First-principles data

## cubic antiperovskite SnCa$_3$O, biaxially strained by -0.75% in the (001) plane
PBEsol results
remark: without LO-TO splitting
top zone-centre optical mode: 320 cm⁻¹

## Mg$_6$S$_3$SeTe$_2$ in P3m1
PET-OMat-S (machine-learned potential) results
remark: without LO-TO splitting
top zone-centre optical mode: 374 cm⁻¹

## B2 AlIr in Pm-3m
PET-OMat-S (machine-learned potential) results
remark: without LO-TO splitting
top zone-centre optical mode: 279 cm⁻¹

## beta-Ge$_3$N$_4$, P63/m symmetry prior to optimization
PBEsol results
remark: without LO-TO splitting
top zone-centre optical mode: 890 cm⁻¹
expt.: Ge3N4 (Fd-3m): highest zone-centre phonon 856 cm⁻¹ (powder, Raman spectroscopy)

## Al$_2$NiRu in P4/mmm, biaxially strained by -1.6% in the (001) plane
PBEsol results
remark: without LO-TO splitting
top zone-centre optical mode: 383 cm⁻¹

## beta-brass (ZnCu)
PBE results
remark: without LO-TO splitting
top zone-centre optical mode: 209 cm⁻¹

## TaSbO5 in Pmma
PET-MAD-S 1.6 (machine-learned potential) results
remark: without LO-TO splitting
top zone-centre optical mode: 985 cm⁻¹

## Al$_3$Ga$_2$BN$_6$ in Cm
SevenNet-0 (machine-learned potential) results
remark: without LO-TO splitting
top zone-centre optical mode: 865 cm⁻¹

## In$_3$PAs$_2$ in Imm2
PBEsol results
remark: without LO-TO splitting
top zone-centre optical mode: 306 cm⁻¹

## KGaGeO4 in P63
PBEsol results
remark: without LO-TO splitting
top zone-centre optical mode: 940 cm⁻¹

## ZnLaPO in P4/nmm
PW91 results
remark: without LO-TO splitting
top zone-centre optical mode: 458 cm⁻¹

## Ta$_3$Al$_2$C$_5$ in C2/m
PET-MAD-S 1.6 (machine-learned potential) results
remark: without LO-TO splitting
top zone-centre optical mode: 771 cm⁻¹